{"formula": "half-Heusler LuPtBi", "xc": "RPBE+U", "volume [Å³ per atom]": 25}
{"formula": "Ti2InC", "sg": "P63/mmc", "case": "under biaxial strain of +0.75% in the (11-20) plane", "xc": "GGA-PBEsol", "volume [Å³ per atom]": 15}
{"formula": "TiTaGeSi3", "sg": "C222", "case": "-4.5% biaxial strain in the (010) plane", "xc": "r2SCAN+rVV10", "volume [Å³ per atom]": 14}
{"formula": "CsCaH3", "sg": "Pm-3m", "case": "under biaxial strain of +1% in the (111) plane", "xc": "DFT-LDA", "volume [Å³ per atom]": 18}
{"formula": "In2PAs", "sg": "Pmn21", "xc": "GGA-PBE", "volume [Å³ per atom]": 28}
{"formula": "MgCd2Se3", "sg": "P63mc", "xc": "r²SCAN", "volume [Å³ per atom]": 28}
{"formula": "HfZrN2", "sg": "C2", "xc": "r²SCAN", "volume [Å³ per atom]": 12}
{"formula": "TlScTe2", "sg": "P4/mmm", "xc": "GGA-PBEsol", "volume [Å³ per atom]": 26}
{"formula": "2H-SiGe", "xc": "GGA-PBEsol", "volume [Å³ per atom]": 21}
{"formula": "LuScO3", "sg": "P3m1", "xc": "LAK", "volume [Å³ per atom]": 12}
{"formula": "AuGaBi2", "sg": "P4/mmm", "xc": "GGA-PBEsol", "volume [Å³ per atom]": 24}
{"formula": "SnSiO3", "sg": "Cm", "xc": "SevenNet-l3i5 (machine-learned potential)", "volume [Å³ per atom]": 14}
{"formula": "CrMoC2", "sg": "R-3m", "case": "under biaxial strain of +2% in the (0001) plane", "xc": "GGA-PBE", "volume [Å³ per atom]": 10}
{"formula": "ZnGeN2", "sg": "R3m", "xc": "GGA-PBEsol", "volume [Å³ per atom]": 12, "experiment": "ZnGeN2 (Pna21): volume = 11.40 Å³/atom (diffraction)"}
{"formula": "Pb3GeSn2", "sg": "Imm2", "xc": "GGA-PBEsol", "volume [Å³ per atom]": 36}
{"formula": "HfGeTi2O8", "sg": "P422", "case": "external pressure of 5 GPa", "xc": "PET-OMat-S (machine-learned potential)", "volume [Å³ per atom]": 10}
{"formula": "VW2CN2", "sg": "Cm", "case": "under biaxial strain of -1.5% in the (010) plane", "xc": "GGA-PBE", "volume [Å³ per atom]": 10}
{"formula": "TaSi3C4", "sg": "P3m1", "case": "-1.6% uniaxial strain along [0001]", "xc": "PET-MAD-S 1.6 (machine-learned potential)", "volume [Å³ per atom]": 11}
{"formula": "Sc5TiN6", "sg": "P-3m1", "xc": "GGA-PBE", "volume [Å³ per atom]": 11}
{"formula": "AlSe", "sg": "I4/mcm", "xc": "PET-OMAD-S (machine-learned potential)", "volume [Å³ per atom]": 22}
{"formula": "tetragonal BaO2", "sg": "I4/mmm", "xc": "PET-MAD-S 1.6 (machine-learned potential)", "volume [Å³ per atom]": 16, "experiment": "volume = 16.33 Å³/atom (diffraction)"}
{"formula": "Cs2GeCl6", "sg": "Fm-3m", "xc": "PET-MAD-S 1.6 (machine-learned potential)", "volume [Å³ per atom]": 31, "experiment": "volume = 29.56 Å³/atom (diffraction)"}
{"formula": "CdGe4S5", "sg": "I4/mmm", "xc": "GGA-PBEsol", "volume [Å³ per atom]": 19}
{"formula": "CuFe7C2", "sg": "P4/mmm", "case": "under biaxial strain of -1.5% in the (001) plane", "xc": "DFT-LDA", "volume [Å³ per atom]": 10}